With AM05, we obtain for In4AuAgYb2 [Amm2] a density of states within about 0.4 eV of the Fermi level of 0.343 states/eV per atom.
With GGA-PBEsol, we obtain for Ga substituting for Al (6-fold site) in CaY2Cu2Al7 [R-3m] (1 in 28) a density of states within about 0.4 eV of the Fermi level of 0.406 states/eV per atom.
Calculations on Al_Mg in Ag2MgBa2 [P4/mbm] (on 1 of 6 sublattice sites) with mBEEF yield a density of states within about 0.4 eV of the Fermi level of 0.677 states/eV per atom.
Calculations on Pd8TeSe [C2] with r2SCAN meta-GGA yield a density of states within about 0.4 eV of the Fermi level of 0.692 states/eV per atom.
Calculations on Ga_Ge (5-fold site) in Zn4CaGe3 [P4/mmm] (on 1 of 12 sublattice sites) with r2SCAN meta-GGA yield a density of states within about 0.4 eV of the Fermi level of 0.170 states/eV per atom.
With GGA-PBEsol, we obtain for Pt5MnP [P4/mmm] a density of states within about 0.4 eV of the Fermi level of 0.447 states/eV per atom, a spin polarisation near the Fermi level of 35.60 % and a largest spin moment on one atom of 3.941 μB. Measurements on it find an ordered moment of 3.051 μB (for Mn, 9 K, powder neutron diffraction).
With HISS, we obtain for a neutral N interstitial in Mg3Pt12Ag [P4/mmm] (32-atom cell) a density of states within about 0.4 eV of the Fermi level of 0.540 states/eV per atom.
Calculations on Cu2MgO3 [Pmmn] with r²SCAN+D3(BJ)-ATM yield a density of states within about 0.4 eV of the Fermi level of 0.368 states/eV per atom.